Simulation summary

| Crystal | Symmetry | Case | Functional | Volume [Å³/atom] | experiment |
|---|---|---|---|---|---|
| zinc-blende ZnS | F-43m | - | DFT (PBEsol) | 19.2 | volume 19.84 Å³/atom (diffraction) |
| WSnSe4 | Pmn2_1 | - | rev-vdW-DF2 | 24.6 | - |
| Ruddlesden-Popper Sr2MnO4 | - | - | DFT-LDA | 12.1 | volume 12.80 Å³/atom (diffraction) |
| BaPbHfZrO6 | Pmmm | - | optB88-vdW | 14.8 | - |
| Co6PtNi | P4/mmm | - | EAM (force field) | 11.5 | - |
| GaAlP2 | P3m1 | - | PW91 | 21.0 | - |
| La2RuInO6 | I4/m | - | DFT (PBEsol) | 12.9 | - |
| AuScTe2 | R3m | - | PW91 | 33.8 | - |
| V3Se4 | C2/m | spin-restricted | DFT (PBEsol) | 16.7 | V3Se4 (C2/m): volume 18.24 Å³/atom (diffraction) |
| Li2Zn3Te4 | P-43m | (111) biaxial strain, ε = +1.6% | DFT (PBEsol) | 26.5 | - |
| Sc6Cr16Au7 | Fm-3m | - | DFT (PBE) | 17.4 | - |
| lithium nitride | P6/mmm | (0001) biaxial strain, ε = +1% | PET-OMAD-S+D3(BJ) (machine-learned potential) | 10.4 | unstrained Li3N (P6/mmm): volume 11.36 Å³/atom (diffraction) |
| InGaN2 | P3m1 | (11-20) biaxial strain, ε = -1.5% | r2SCAN meta-GGA | 13.3 | - |
| Sn2GeSi | P-4m2 | +0.5% uniaxial strain parallel to [110] | LAK | 29.5 | - |
| Ta3SbO10 | P4mm | - | SevenNet-l3i5 (machine-learned potential) | 19.1 | - |
| Si5GeN8 | Pm | -1.5% uniaxial strain along [100] | PET-MAD-S 1.6 (machine-learned potential) | 10.6 | - |